DFT results

crystal; space group; functional; remark; result; measured
GdYAu; Pnma; DFT (r2SCAN); -; "maximum atomic magnetic moment μ_max 7.16 Bohr magnetons; volume magnetization μ_0M 0.00 T; absolute value of the spin polarization at E_F 0.0 %; energy of the lowest non-ferromagnetic order relative to the ferromagnetic state -27.8 meV per magnetic atom"; -
UZrN2; R-3m, rhombohedral; hybrid DFT (HSE06); -; "maximum atomic magnetic moment μ_max 1.72 Bohr magnetons; volume magnetization μ_0M 0.49 T; energy of the lowest non-ferromagnetic order relative to the ferromagnetic state 22 meV per magnetic atom"; -
Mn2Co2RhSb; P4/nmm, tetragonal; DFT (r2SCAN); -; "maximum atomic magnetic moment μ_max 3.65 Bohr magnetons; volume magnetization μ_0M 1.44 T; absolute value of the spin polarization at E_F 91 %; energy of the lowest non-ferromagnetic order relative to the ferromagnetic state 34 meV per magnetic atom"; -
Zn2Ni3F12; R-3, rhombohedral; r²SCAN+U; the magnetic order is undecided; "maximum atomic magnetic moment μ_max 1.74 Bohr magnetons; volume magnetization μ_0M 0.24 T; energy of the lowest non-ferromagnetic order relative to the ferromagnetic state 0.0 meV per magnetic atom"; -
CsMnAs; P4/nmm, tetragonal; DFT (r2SCAN); -; "maximum atomic magnetic moment μ_max 4.11 Bohr magnetons; volume magnetization μ_0M 0.00 T; energy of the lowest non-ferromagnetic order relative to the ferromagnetic state -322.1 meV per magnetic atom"; ordered moment = 4.07 μB (powder, for Mn, 10 K, neutron diffraction)
Cr3MoO8; C2/m, monoclinic; r²SCAN+U; -; "maximum atomic magnetic moment μ_max 2.26 Bohr magnetons; volume magnetization μ_0M 0.77 T; absolute value of the spin polarization at E_F 100 %; energy of the lowest non-ferromagnetic order relative to the ferromagnetic state 12.6 meV per magnetic atom"; -
CrO; P4_2/m, tetragonal; r²SCAN+U; -; "maximum atomic magnetic moment μ_max 3.04 Bohr magnetons; volume magnetization μ_0M 0.53 T; energy of the lowest non-ferromagnetic order relative to the ferromagnetic state -288 meV per magnetic atom"; -
Li2MnSiO4; P1, triclinic; r²SCAN+U; -; "maximum atomic magnetic moment μ_max 4.04 Bohr magnetons; energy of the lowest non-ferromagnetic order relative to the ferromagnetic state -51 meV per magnetic atom"; -
Na2CrSe2; Cmcm, orthorhombic; DFT (PBE); -; "maximum atomic magnetic moment μ_max 3.16 Bohr magnetons; volume magnetization μ_0M 0.00 T; energy of the lowest non-ferromagnetic order relative to the ferromagnetic state -199 meV per magnetic atom"; -
SmMnCoSi2; I-4m2; DFT (r2SCAN); 4f moments left out; "maximum atomic magnetic moment μ_max 3.06 Bohr magnetons; volume magnetization μ_0M 0.00 T; absolute value of the spin polarization at E_F 0.0 %; energy of the lowest non-ferromagnetic order relative to the ferromagnetic state -19 meV per magnetic atom"; -
Ni8GaSi; P4/m; r²SCAN+rVV10; -; "maximum atomic magnetic moment μ_max 0.39 Bohr magnetons; volume magnetization μ_0M 0.30 T; absolute value of the spin polarization at E_F 46 %; energy of the lowest non-ferromagnetic order relative to the ferromagnetic state 5.9 meV per magnetic atom"; -
CoIr2Se4; Fd-3m, cubic; r²SCAN+rVV10; -; "maximum atomic magnetic moment μ_max 2.14 Bohr magnetons; volume magnetization μ_0M 0.00 T; energy of the lowest non-ferromagnetic order relative to the ferromagnetic state -106 meV per magnetic atom"; -